According to LDA, CdSnO2 (P4/nmm) has a volume of 15.2 Å^3/atom.
At the PBEsol level, Sc2GaAlO6 (P-6m2) (under biaxial strain of -1.2% in the (0001) plane) shows a volume of 10.5 Å^3/atom.
According to PBE+D3(BJ), CdI2-type HfSe2 has a volume of 24.2 Å^3/atom.
At the PET-OMAD-S+D3(BJ) (machine-learned potential) level, Ga3AlAs4 (P3m1) shows a volume of 22.1 Å^3/atom.
According to PET-MAD-S 1.6 (machine-learned potential), 10H-SiC (P3m1) (pressurized to 5 GPa) has a volume of 10.1 Å^3/atom. In experiments on SiC (P3m1) at ambient pressure, the volume is 10.34 Å³/atom (diffraction).
According to PBEsol, AlB2-type HfB2 (P6/mmm) has a volume of 9.7 Å^3/atom. Measurements on it find a volume of 9.90 Å³/atom (diffraction).
At the MACE-MPA-0 (machine-learned potential) level, Ta3HfC2 (P63/mmc) shows a volume of 14.3 Å^3/atom.
According to PBEsol, WNb6 (Fmmm) (+1.2% [100] uniaxial strain) has a volume of 17.2 Å^3/atom.